First-principles data

- Sr2BiScO6 (P21/c): r2SCAN's bands fitted to HSE06's (with spin-orbit coupling) SOC-included HSE06 gap of the input bands 3.79 eV
- thortveitite-type Sc2Ge2O7 (C2/m), gap: G0W0: G0W0@r2SCAN theoretical G0W0 direct quasiparticle gap 7.19 eV
- Nb3AuAl3 (Cmcm), start: r²SCAN: G0W0@r2SCAN G0W0 electron lifetime at 2 eV 7.0 fs, inelastic mean free path of electrons at 2 eV from one-shot GW 1.6 nm, G0W0 quasiparticle lifetime of holes 2 eV below the Fermi level 5.4 fs, hot-hole inelastic mean free path λ$_{h}$ at 2 eV from one-shot GW 1.2 nm, inelastic mean free path of electrons at 5 eV from one-shot GW 0.6 nm
- In$_{4}$GeS$_{4}$ (Pa$\bar{3}$, no. 205): r2SCAN cell volume per atom 26 Å^3/atom [measured: volume = 24.75 Å³/atom (diffraction)]
- YGe$_{3}$(111) surface (Cmcm, no. 63): r2SCAN workfunction 3.7 eV
- GaZnCuTe$_{3}$(112) surface (Cm, no. 8): r2SCAN surface energy 0.3 J m-2
- V$_{3}$Mn$_{2}$O$_{8}$ (Pca2$_{1}$, no. 29): r2SCAN+U magnetic moment per atom 1.0 μB per atom
- Ba₃ThS₇ (Imm2): HSE06 theoretical smallest valence-to-conduction band separation at the same k-point 2.92 eV